## Ag₉BiIn₂ (P2/m)
DFT-PBEsol results
average DOS within approximately ±0.4 eV of the Fermi level: 0.278 states/eV per atom

## HfNTa (Pmn2₁), Pmn21 order with 50% unlike pairs
DFT-PBEsol results
average DOS within approximately ±0.4 eV of the Fermi level: 0.313 states/eV per atom
total energy with respect to the Pm configuration with 50% unlike-atom pairs: -18.27 meV atom⁻¹

## VAsBr (Cmmm)
DFT-r2SCAN results
average DOS within approximately ±0.4 eV of the Fermi level: 0.474 states/eV per atom
near-EF spin polarization: 10.38 %

## PW₃ (I4̄2m)
DFT-PBE results
average DOS within approximately ±0.4 eV of the Fermi level: 0.598 states/eV per atom

## HfMn₆Sn₆ (P6/mmm), +1.5% biaxial strain in the (0001) plane
WC results
average DOS within approximately ±0.4 eV of the Fermi level: 0.584 states/eV per atom
near-EF spin polarization: -4.44 %
maximum site-projected spin moment: 2.380 μ_B
experiment: unstrained HfMn6Sn6 (P6/mmm): ordered moment = 2.18 μB (for Mn, at 2 K, by neutron diffraction)

## Cd₂Ti (P6₃/mmc)
LAK results
average DOS within approximately ±0.4 eV of the Fermi level: 0.530 states/eV per atom
near-EF spin polarization: 5.82 %
maximum site-projected spin moment: 1.168 μ_B

## Hf₃N₇Zr₄ (C2/m)
r2SCAN+rVV10 results
average DOS within approximately ±0.4 eV of the Fermi level: 0.285 states/eV per atom

## HfNbTi2O8 (Cmm2), +1% uniaxial strain along [100]
DFT-PBEsol results
average DOS within approximately ±0.4 eV of the Fermi level: 0.348 states/eV per atom
near-EF spin polarization: 35.12 %
maximum site-projected spin moment: 0.261 μ_B
ΔE vs. the undeformed cell: 1.292 meV atom⁻¹
axial stress under uniaxial loading (tensile positive): 3.976 GPa